DFT results

crystal	space group	case	method	result	experimental value
Ti3NiPd2Ge3	Amm2	-	GGA-PBEsol	vL (polycrystal) 5.842 km/s; shear sound speed (polycrystalline) 3.089 km/s; θD from elastic constants 420.2 K	-
ZnMgSrN₂	I4mm, no. 107	-	HSE	length of lattice vector a 3.618 Å; lattice constant c 12.37 Å; density 4.211 g cm⁻³; mean NN distance 2.000 Å; mean Mg–neighbor distance (5 nearest neighbors) 2.500 Å	-
chalcopyrite GaAgTe₂	-	uniaxial [110] strain of -1.5%	HSE	calculated energy gap 1.22 eV	unstrained GaAgTe2 (I-42d): band gap = 1.32 eV
chalcopyrite GaCuSe₂	-	+2.25% (110) biaxial strain	r²SCAN	wavenumber of the lowest-lying optical phonon at the Brillouin zone centre (negative if imaginary) 65.88 cm-1	-
LaRuGe	P4/nmm	-	HSE	mean density of states in a window of roughly ±0.2 eV centred on EF 0.690 states/eV per atom	-
hexagonal Gd₂O₃	-	sheared by +2.25% between the [11̄00] and [0001] axes	HSE	net magnetic moment μ 2.80 μB per atom	-
Ga₂In₂Mg₄SrBa	Amm2, no. 38	-	HISS	calculated energy gap 0.00 eV	-
Ir₂V₅Nb	P4̄m2, no. 115	-	HSE	B0 264 GPa	-
AlBN₂	Cm, no. 8	+1.5% (001) biaxial strain	MS-B86bl	calculated lowest direct bandgap 3.833 eV	-
LiZrRhPb	F-43m	-	r²SCAN	conduction-band effective mass 2.41 m0	-
Sr2HfAlO6	Fm-3m	-	r²SCAN	intrinsic resistivity at 300 K 32.9 uOhm cm	-
Sb₄Al₄NAs₇	R3m, no. 160	-	PET-OMat-S (machine-learned potential)	atomic volume 26.5 Å³/atom	-